Task: estimate the PET-OMat-S (machine-learned potential) result for RhSn (P63/mmc).
Answer: volume 19.6 A^3/atom
In experiments on RhSn (P213), the volume is 16.90 Å³/atom (diffraction).

Q: What does r²SCAN+D3(BJ) give for Nb₄Si₃GeS₄ (I-42m)?
A: The volume is 15.5 A^3/atom.

Task: estimate the vdW-DF2 result for MgPb₄SSe₄ (R3m).
Answer: volume 38.1 A^3/atom

Q: What does r²SCAN give for Y₃Ag₂Al (P4/mmm)?
A: The volume is 23.7 A^3/atom.

Task: estimate the r²SCAN+D3(BJ) result for InGaSe2 (P3m1) (at 1 GPa).
Answer: volume 26.0 A^3/atom

Q: What does r²SCAN give for Ir₂Au (I4/mmm)?
A: The volume is 15.4 A^3/atom.

Task: estimate the PBEsol result for cubic diamond (C) (+2.4% strain applied along the [111] axis).
Answer: volume 5.8 A^3/atom
When unstrained C (Fd-3m) is measured, the volume is 5.67 Å³/atom (diffraction).

Q: What does r²SCAN give for Ti₂Ta₂N₃ (I4/mmm)?
A: The volume is 11.2 A^3/atom.